[PBE] CoPdSi2 (P21/m), +2.4% shear strain between [100] and [010]: density of states within about 0.2 eV of the Fermi level = 0.329 states/eV per atom, energy relative to the unstrained cell = 2.443 meV/atom, shear stress = 2.433 GPa
[BLYP] Ni2Ge (dinickel germanide) (P63/mmc), (0001) biaxial strain, ε = +2%: density of states within about 0.2 eV of the Fermi level = 0.689 states/eV per atom, energy relative to the unstrained cell = 8.631 meV/atom, mean in-plane stress, positive in tension = 5.357 GPa
[r2SCAN] AlB2-type niobium diboride, uniaxially strained by +2% along [0001], zero transverse strain: density of states within about 0.2 eV of the Fermi level = 0.347 states/eV per atom, mean Fermi velocity = 8.369 10⁵ m/s, energy relative to the unstrained cell = 5.088 meV/atom, uniaxial stress, positive in tension = 8.412 GPa
[LDA] CSi5 (P3m1): density of states within about 0.2 eV of the Fermi level = 0.125 states/eV per atom
[r2SCAN] face-centered cubic cobalt metal: density of states within about 0.2 eV of the Fermi level = 0.647 states/eV per atom, mean Fermi velocity = 5.387 10⁵ m/s, spin polarisation near the Fermi level = -60.91 %, shear modulus (Hill average) = 111.1 GPa, Young's modulus (Hill average) = 284.5 GPa, elastic constant C11 = 293.5 GPa [observed: Young's modulus = 199.7 GPa (β (fcc), 298 K), C11 = 225 GPa (298 K); Co (P63/mmc): shear modulus = 75 GPa]
[LDA] VTaSe5 (I4mm): density of states within about 0.2 eV of the Fermi level = 0.646 states/eV per atom
[PBE] MoZrCN (R3m): density of states within about 0.2 eV of the Fermi level = 0.384 states/eV per atom, mean Fermi velocity = 4.852 10⁵ m/s
[LAK] SnPbTe2 (Pmma), (001) biaxial strain, ε = +0.5% (remark: doubtful): density of states within about 0.2 eV of the Fermi level = 0.062 states/eV per atom